With GGA-PBE, we obtain for MnNiTe₄Zn₂ [Pmm2, No. 25] ((001)-plane biaxial strain: +2%, cell clamped out of plane) (remark: doubtful: the k-mesh, or the interpolation on it, may be too coarse) a net magnetization of 0.41 μB per atom.
With PBE+U, we obtain for Co₄GeO₈Ti [Cm, No. 8] a net magnetization of 0.86 μB per atom.
With r2SCAN meta-GGA, we obtain for Ba₆O₁₈TiV₅ [P1, No. 1] a net magnetization of 0.17 μB per atom.
With GGA-PBE, we obtain for iron monoboride [Cmcm, No. 63] a net magnetization of 0.62 μB per atom. As measured, FeB (beta-FeB type, Pnma) has a saturation moment per atom of 0.55 μB (4 K, magnetometry).
With GGA-PBE, we obtain for CCrNbSi [P4/mmm, No. 123] a net magnetization of 0.43 μB per atom.
With GGA-PBEsol, we obtain for LiMn₄O₈ [R-3m, No. 166] (under uniaxial strain of +2% in the [0001] direction, other dimensions fixed) a net magnetization of 0.85 μB per atom.
With GGA-PBE, we obtain for AgNi [Cmmm, No. 65] a net magnetization of 0.13 μB per atom.
With GGA-PBE, we obtain for Ni2Ge [P63/mmc] (on the lattice of Pt2Ge) a net magnetization of 0.00 μB per atom.
With revPBE, we obtain for NbO₆RuSr₂ [I4/m, No. 87] a net magnetization of 0.10 μB per atom.
Calculations on Mn₄Ni₃Pd [Im-3m, No. 229] with DFT-LDA yield a net magnetization of 0.00 μB per atom.
With GGA-PBEsol, we obtain for CeNi₅ [P6/mmm, No. 191] (at 12 GPa, initial structure Cccm) a net magnetization of 0.10 μB per atom.
With r2SCAN meta-GGA, we obtain for Mn₆NiO₁₂Y [C2/m, No. 12] a net magnetization of 1.25 μB per atom.
Calculations on A-type praseodymium(III) oxide with LDA (VWN) yield a net magnetization of 0.80 μB per atom.
With DFT-LDA, we obtain for FeNi [P-6m2, No. 187] (-0.8% [1-100] uniaxial strain) a net magnetization of 1.46 μB per atom. As measured, unstrained Fe0.5Ni0.5 (alloy, Fm-3m) has a saturation moment per atom of 1.56 μB (single crystal, 300 K, disordered, volume magnetization).
Calculations on Al₂CaO₇V₂ [C2/c, No. 15] with PBE+U yield a net magnetization of 0.00 μB per atom.
Calculations on CrPtO2 [C2/m] with GGA-PBE yield a net magnetization of 0.00 μB per atom.
With LAK, we obtain for manganese diselenide [Pa-3, No. 205] a net magnetization of 1.67 μB per atom. When MnSe2 (P-3m1) is measured, the saturation moment per atom is 1.3 μB (monolayer, film, approximate, MBE-grown on GaSe-seeded GaAs).
With DFT-LDA, we obtain for MoSeTe₃V [P3m1, No. 156] (at the lattice parameters of WMoSeTe₃) a net magnetization of 0.11 μB per atom.
With r2SCAN+rVV10, we obtain for FeGe₂Mn₅ [Amm2, No. 38] a net magnetization of 2.55 μB per atom.
With PBE+U, we obtain for AlBiFe2O6 [R3] (on the lattice of TiBiFe2O6) a net magnetization of 1.00 μB per atom.
With r2SCAN meta-GGA, we obtain for Cr₃LiO₈ [Pnnm, No. 58] (FM) a net magnetization of 0.25 μB per atom.
With GGA-PBE, we obtain for TiCrN2 [P3m1] (+1.5% uniaxial strain along [0001]) a net magnetization of 0.55 μB per atom.
With GGA-PBEsol, we obtain for Al₂GaGeMn₂ [P4mm, No. 99] a net magnetization of 0.65 μB per atom.
With rev-vdW-DF2, we obtain for AlLa₂O₆Ru [P4/mmm, No. 123] (6 GPa) a net magnetization of 0.02 μB per atom.